Simulation summary

Q: What does MACE-MPA-0 (machine-learned potential) give for monoclinic SrAg4BaO4 [#5] (remark: without LO-TO splitting)?
A: The highest zone-center phonon is 493 cm-1.

Task: estimate the MACE-MPA-0 (machine-learned potential) result for rhombohedral HgZnSSe [#160] (remark: without LO-TO splitting).
Answer: highest zone-center phonon 272 cm-1

Q: What does DFT-PBEsol give for Sn2GeSi [P-4m2] (remark: without LO-TO splitting)?
A: The highest zone-center phonon is 329 cm-1.

Task: estimate the PET-OMAD-S+D3(BJ) (machine-learned potential) result for hexagonal SnSiC2 [#186] (-2.4% equibiaxial strain in (0001)) (remark: without LO-TO splitting).
Answer: highest zone-center phonon 907 cm-1

Task: estimate the DFT-PBEsol result for rhombohedral Tl2ClBr [#166] (remark: without LO-TO splitting).
Answer: highest zone-center phonon 127 cm-1

Q: What does PET-OMat-S (machine-learned potential) give for cubic zinc sulfide (-1.2% equibiaxial strain in (001)) (remark: without LO-TO splitting)?
A: The highest zone-center phonon is 267 cm-1.
When unstrained ZnS (F-43m) is measured, the highest zone-centre phonon is 277 cm⁻¹ (Raman scattering at room temperature).

Task: estimate the EAM (force field) result for Ta7W [Im-3m] (remark: without LO-TO splitting).
Answer: highest zone-center phonon 176 cm-1

Q: What does DFT-PBE give for tetragonal CsAgF2 [#123] (remark: without LO-TO splitting)?
A: The highest zone-center phonon is 257 cm-1.

Q: What does DFT-PBEsol give for ScAlO3 [R3c] (at 2.5 GPa) (remark: without LO-TO splitting)?
A: The highest zone-center phonon is 712 cm-1.

Q: What does PBE+D3(BJ) give for wurtzite cadmium selenide [#186] (remark: without LO-TO splitting)?
A: The highest zone-center phonon is 186 cm-1.

Task: estimate the DFT-PBEsol result for w-BN [P63mc] (-1.6% biaxial strain in the (11-20) plane) (remark: without LO-TO splitting).
Answer: highest zone-center phonon 1141 cm-1
Experiment gives unstrained BN (hexagonal, AA' stacking, P63/mmc) a highest zone-centre phonon of 1366 cm⁻¹ (Raman spectroscopy).

Q: What does DFT (LDA) give for Pb8S2Se3Te3 [Pmm2] (remark: without LO-TO splitting)?
A: The highest zone-center phonon is 198 cm-1.

Task: estimate the MACE-MPA-0 (machine-learned potential) result for tetragonal Pb2SeTe [#123] (remark: without LO-TO splitting).
Answer: highest zone-center phonon 73 cm-1

Q: What does DFT-PBE give for In2GaAlO6 [P-6m2] (remark: without LO-TO splitting)?
A: The highest zone-center phonon is 701 cm-1.

Q: What does PET-OMat-S (machine-learned potential) give for trigonal Cd2AsCl [#156] (at 4.5 GPa) (remark: without LO-TO splitting)?
A: The highest zone-center phonon is 220 cm-1.

Task: estimate the MACE-MPA-0+D3(BJ) (machine-learned potential) result for orthorhombic Ti2N2O [#36] (remark: without LO-TO splitting).
Answer: highest zone-center phonon 750 cm-1

Q: What does DFT-PBEsol give for tetragonal CsAg2In2As3 [#115] (+1.5% equibiaxial strain in (001)) (remark: without LO-TO splitting)?
A: The highest zone-center phonon is 186 cm-1.

Task: estimate the DFT (LDA) result for a two-dimensional structure of hafnium disulfide (HfS2) (remark: without LO-TO splitting).
Answer: highest zone-center phonon 330 cm-1

Task: estimate the DFT-PBEsol result for pyrochlore indium germanate (remark: without LO-TO splitting).
Answer: highest zone-center phonon 782 cm-1

Q: What does DFT-r2SCAN give for CdZn3O4 [P3m1] (remark: without LO-TO splitting)?
A: The highest zone-center phonon is 579 cm-1.

Task: estimate the RPBE result for orthorhombic SiGe7 [#25] (shear strain of +2.25% between the [100] and [010] directions) (remark: without LO-TO splitting).
Answer: highest zone-center phonon 362 cm-1

Task: estimate the PET-MAD-S 1.6 (machine-learned potential) result for cubic Cs4SnS4 [#215] (remark: without LO-TO splitting).
Answer: highest zone-center phonon 318 cm-1

Task: estimate the PW91 result for CuPt-ordered Ga2PAs (remark: without LO-TO splitting).
Answer: highest zone-center phonon 345 cm-1

Q: What does PET-OMat-S (machine-learned potential) give for MnFePtCo9 [P3m1] (remark: without LO-TO splitting)?
A: The highest zone-center phonon is 263 cm-1.

Q: What does DFT-PBEsol give for tetragonal Ti2Pt2GeSi [#115] (remark: without LO-TO splitting)?
A: The highest zone-center phonon is 340 cm-1.

Q: What does DFT (LDA) give for NaCl-type calcium selenide (remark: without LO-TO splitting)?
A: The highest zone-center phonon is 192 cm-1.
In experiments on it, the highest zone-centre phonon is 168 cm⁻¹ (single crystal, infrared reflection).

Q: What does SevenNet-l3i5 (machine-learned potential) give for trigonal In4P3As [#156] (remark: without LO-TO splitting)?
A: The highest zone-center phonon is 329 cm-1.

Q: What does PBE+D4 give for tetragonal In3P2Sb [#119] (remark: without LO-TO splitting)?
A: The highest zone-center phonon is 302 cm-1.
In experiments on In3P2Sb (alloy, F-43m), the highest zone-centre phonon is 295 cm⁻¹ (film, room-temperature Raman scattering).

Task: estimate the MACE-MPA-0 (machine-learned potential) result for monoclinic YLuSi2O7 [#5] (remark: without LO-TO splitting).
Answer: highest zone-center phonon 1039 cm-1

Q: What does DFT-r2SCAN give for palmierite-type strontium orthovanadate (uniaxially strained by +2.4% along [0001]) (remark: without LO-TO splitting)?
A: The highest zone-center phonon is 882 cm-1.

Task: estimate the PET-OMat-S (machine-learned potential) result for Ga7PSb6 [R3m] (remark: without LO-TO splitting).
Answer: highest zone-center phonon 325 cm-1

Task: estimate the DFT (LDA) result for monoclinic Sc2InAlN4 [#10] (-0.5% equibiaxial strain in (001)) (remark: without LO-TO splitting).
Answer: highest zone-center phonon 702 cm-1